Computed values

rev-vdW-DF2 gives ZrSnPt2Se8 (space group P1) (-2% (001) biaxial strain) a calculated minimum direct band gap of 0.580 eV.
DFT-HSE06 gives Sc2FeAl4Ge2 (space group I4/mmm) a DOS within ~0.2 eV of EF of 0.336 states/eV per atom.
DFT-r2SCAN gives CoSnBr6 (space group R-3) an elastic tensor component C44 of 21.98 GPa, a maximum atom-resolved spin moment of 2.560 μ_B, a ν (Hill average) of 0.240, a longitudinal wave velocity of the polycrystalline aggregate of 3.247 km/s, a polycrystalline transverse sound velocity of 1.899 km/s and a θD from elastic constants of 207.4 K.
rVV10 predicts that ordered PtSe1.2Te0.8 (space group P-3m1) (uniaxial strain ∥ [1-100]: +1.5%, transverse dimensions constant) has a DOS within ~0.4 eV of EF of 0.400 states/eV per atom, a strain-induced change in total energy of 2.421 meV/atom and a tension-positive uniaxial stress of 2.148 GPa.
DFT-PBEsol predicts that BaLa2FeO6 (space group R-3) has a mean atomic volume of 15 Å³ per atom.
DFT-PBEsol gives CaGeSe2O8 (space group R-3m) an electron effective mass of 0.47 m0.
PET-OMat-S (machine-learned potential) predicts that Co4FeVS8 (space group R3m) has a modulus of rigidity (Hill average) of 55.25 GPa, a Young's modulus (Voigt–Reuss–Hill average) of 140.3 GPa, an elastic tensor component C11 of 178.8 GPa, an elastic tensor component C12 of 64.96 GPa, an elastic tensor component C13 of 63.96 GPa and an elastic tensor component C33 of 169.8 GPa.
DFT-r2SCAN predicts that rock-salt SnS (space group Fm-3m) has a modulus of rigidity (Hill average) of 32.99 GPa, a Young's modulus (Voigt–Reuss–Hill average) of 83.22 GPa, an elastic tensor component C11 of 142.7 GPa, an elastic tensor component C12 of 15.86 GPa, an elastic tensor component C44 of 20.62 GPa and a ν (Hill average) of 0.261. Experiment gives SnS (Pnma) a shear modulus of 14.5 GPa (ultrasonic pulse echo), a Young's modulus of 39.6 GPa (ultrasonic pulse echo) and a Poisson's ratio of 0.37 (ultrasonic pulse echo).
M06-SX gives Cd6LaSc (space group P4/mmm) a DOS within ~0.2 eV of EF of 0.284 states/eV per atom.
SCAN+rVV10 gives hexagonal close-packed Pt a mean atomic volume of 15 Å³ per atom. In the lab, Pt (Fm-3m) shows a volume of 15.08 Å³/atom (diffraction).
DFT-PBEsol gives ZnS (space group P6_3mc) (+1% (0001) biaxial strain) a mean atomic volume of 19 Å³ per atom. Measurements on unstrained ZnS (16-layer polytype, P63mc) find a volume of 19.78 Å³/atom (diffraction).
DFT-PBEsol gives HgCdZnSe3 (space group Imm2) a lowest optical phonon frequency at Γ (imaginary shown as negative) of 27.82 cm⁻¹.
rVV10 predicts that C7H5NO5 (space group P-1) (under biaxial strain of +1.5% in the (001) plane, other dimensions fixed) has a calculated minimum direct band gap of 2.405 eV.
DFT-r2SCAN gives Hf3Zr3NiSb2 (space group P-62m) a DOS within ~0.2 eV of EF of 0.617 states/eV per atom.
DFT-r2SCAN predicts that MgAl2O4 (space group R3m) (-2.4% uniaxial strain along [11-20]) has an electron effective mass of 0.43 m0.
DFT-PBEsol predicts that Mg4RuAg3 (space group P4/mmm) has a ΔEf of -0.1 eV/atom.
DFT-PBEsol gives L1₁-ordered PtCu (-0.8% (10-10) biaxial strain) a DOS within ~0.2 eV of EF of 0.427 states/eV per atom, an average Fermi velocity of 7.335 10⁵ m/s, a strain-induced change in total energy of 2.222 meV/atom and an average in-plane stress (tensile positive) of -3.139 GPa.
WC gives Ge3Sn8C (space group P3m1) (+3% (0001) biaxial strain) a DOS within ~0.4 eV of EF of 0.197 states/eV per atom.
GFN1-xTB (tight binding) predicts that 1T-NbSe2 (space group P-3m1) (+1.2% uniaxial strain along [1-100]) has a mean atomic volume of 17 Å³ per atom. As measured, unstrained NbSe2 (P-6m2) has a volume of 22.24 Å³/atom (diffraction).
DFT-PBEsol gives MnPdNi5 (space group Imm2) a mean atomic volume of 11 Å³ per atom.
DFT-r2SCAN predicts that Zr5Ni4Al (space group P4/m) has a DOS within ~0.2 eV of EF of 0.618 states/eV per atom.
DFT-r2SCAN predicts that Gd2MnIr4As3 (space group P-4m2) has a ΔEf of -0.8 eV/atom.
OFR2 gives Hf2Nb7C6 (space group P1) (remark: doubtful: it includes the strain energy of another functional's geometry) a ΔEf of -0.8 eV/atom.
GAM predicts that SeO2 (space group Pmc21) (+1% biaxial strain in the (010) plane) has a strong-absorption edge at α = 10 × 10⁴ cm⁻¹ of 4.207 eV, an optical reflectivity at a wavelength of 589 nm of 13.38 %, a refractive index n (λ = 589 nm) of 2.154, a k at 589 nm of 0.000, a refractive index n (λ = 193 nm) of 1.814 and a k at 193 nm of 1.273. When unstrained SeO2 (P42/mbc) is measured, the refractive index is 1.76 (at 589 nm).